DFT results

crystal  space group  method  result  expt.
ordered Mg₀.₂Hg₀.₄Cd₀.₄Te  No. 119  DFT-HSE06  theoretical least direct gap 0.99 eV  -
ZnHPO₄·H₂O  No. 1  DFT-HSE06  theoretical least direct gap 6.58 eV  -
ottemannite Sn2S3  Pnma  HSE06+D3  theoretical least direct gap 1.10 eV; theoretical band gap with spin-orbit coupling 1.05 eV; density 4.97 g/cm³; energy above competing phases 2 meV/atom  band gap = 1.1 eV (single crystal, XPS and inverse photoemission), density = 4.87 g/cm³ (ottemannite, synthetic)
HfO₅Y₂  No. 63  DFT-HSE06  theoretical least direct gap 5.94 eV  -
wurtzite zinc sulfide  No. 186  DFT-HSE06  theoretical least direct gap 3.35 eV; density 4.05 g/cm³; energy above competing phases -602 meV/atom  band gap = 3.91 eV (2H, 2 K, gap at Gamma), density = 4.09 g/cm³ (wurtzite 2H, X-ray density)
orthorhombic silver indium sulfide  -  DFT-HSE06  theoretical least direct gap 1.61 eV  band gap = 1.94 eV (powder, diffuse reflectance)
Cd₂B₂O₅ (cadmium pyroborate)  No. 2  DFT-HSE06  theoretical least direct gap 4.34 eV; theoretical band gap with spin-orbit coupling 4.31 eV; density 5.10 g/cm³; energy above competing phases -3 meV/atom  -
ordered Mg₀.₂Cd₀.₈O  No. 82  DFT-HSE06  theoretical least direct gap 1.64 eV  -
Cl₄Cs₂F₂Ta  No. 12  DFT-HSE06  theoretical least direct gap 2.49 eV  -
Be₃Se₄Zn  No. 215  DFT-HSE06  theoretical least direct gap 3.54 eV  -
RhSbAs  P21/c  DFT-HSE06  theoretical least direct gap 0.77 eV  band gap = 0.4 eV (ceramic, 300 to 500 K, thermal gap, approximate, resistivity vs temperature)
AsInTe₃  No. 12  DFT-HSE06  theoretical least direct gap 0.35 eV; theoretical band gap with spin-orbit coupling 0.18 eV; density 5.35 g/cm³; energy above competing phases 105 meV/atom  -
ordered Mg₀.₅Hg₀.₂₅Zn₀.₂₅Se  No. 121  DFT-HSE06  theoretical least direct gap 2.13 eV; theoretical band gap with spin-orbit coupling 2.00 eV  -
zincospiroffite (O₈Te₃Zn₂)  -  DFT-r2SCAN  theoretical least direct gap 3.89 eV  -
MgZn2S3  Cmc21  DFT-r2SCAN  theoretical least direct gap 3.25 eV  -
Ag₂HgSnTe₄  No. 121  HSE06+D3  theoretical least direct gap 0.38 eV; density 6.75 g/cm³; energy above competing phases 47 meV/atom  -
Ba₅Bi₃F  No. 140  DFT-HSE06  theoretical least direct gap 1.03 eV  -
NaLa(SO₄)₂ (sodium lanthanum sulfate)  No. 2  DFT-HSE06  theoretical least direct gap 7.62 eV  -
BeCu₂SiTe₄  No. 121  HSEsol  theoretical least direct gap 1.12 eV; density 5.73 g/cm³; energy above competing phases 16 meV/atom  -
Na₂SiTe₄Zn  No. 82  DFT-HSE06  theoretical least direct gap 2.57 eV  -
Ag₂CdGeSe₄  No. 82  DFT-HSE06  theoretical least direct gap 1.17 eV; density 5.56 g/cm³; energy above competing phases -13 meV/atom  -
LaBiO2I2  Pmma  r2SCAN+D4  theoretical least direct gap 3.15 eV  -
AgGaSe₄Zn₂  No. 121  DFT-HSE06  theoretical least direct gap 1.77 eV; theoretical band gap with spin-orbit coupling 1.68 eV; density 5.37 g/cm³; energy above competing phases 8 meV/atom  -
ordered Mg₀.₅Cd₀.₂₅Zn₀.₂₅Se  No. 121  r2SCANh  theoretical least direct gap 2.80 eV; density 4.35 g/cm³; energy above competing phases 10 meV/atom  -